Simulation summary

| Compound | Space group | System | Method | Volume [Å³ per atom] | experimental value |
|---|---|---|---|---|---|
| Al1 In1 Sb2 | P-4m2 | +1% isotropic strain within the (110) plane | DFT-PBEsol | 32 | - |
| lead silicofluoride | R-3 | -0.5% isotropic strain within the (10-10) plane | DFT-PBEsol | 13 | - |
| Au4 Ni1 | Im-3m | - | PET-OMat-S (machine-learned potential) | 19 | - |
| tantalum(IV) carbide | P6_3/mmc | - | rVV10 | 13 | TaC (Fm-3m): volume = 11.04 Å³/atom (diffraction) |
| C3 Ti4 | R-3m | -3% isotropic strain within the (10-10) plane | GFN1-xTB (tight binding) | 12 | - |
| TaNi2 | I4/mmm | +2.25% biaxial strain in the (100) plane | MACE-MPA-0 (machine-learned potential) | 14 | unstrained TaNi2 (I4/mmm): volume = 13.23 Å³/atom (diffraction) |
| NaS | Pm-3m | - | DFT (LDA) | 18 | NaS (R-3m): volume = 26.23 Å³/atom (diffraction) |
| costibite cobalt sulfoantimonide | - | - | optB88-vdW | 17 | volume = 17.15 Å³/atom (diffraction) |
| As1 Cl1 Li4 | R-3m | - | DFT-PBEsol | 19 | - |
| Mo3 Te8 V1 | P-6m2 | +3% isotropic strain within the (0001) plane | rev-vdW-DF2 | 26 | - |
| Ta2N | P-31m | - | PET-OMat-S (machine-learned potential) | 13 | - |
| Hf1 Pd1 Se4 | P2/m | +1.5% isotropic strain within the (100) plane | rev-vdW-DF2 | 23 | - |
| barium hypomanganate | R-3m | - | PET-OMat-S (machine-learned potential) | 16 | volume = 15.53 Å³/atom (295 K, diffraction) |
| Si7 Sn1 | P-43m | - | GFN1-xTB (tight binding) | 23 | - |
| cobalt(II,III) sulfide | Fd-3m | +2.25% isotropic strain within the (001) plane | DFT-PBEsol | 14 | unstrained Co3S4 (Fd-3m): volume = 14.91 Å³/atom (diffraction) |
| Ba1 Nb2 O6 Pb1 | P4/mmm | - | DFT-PBEsol | 13 | - |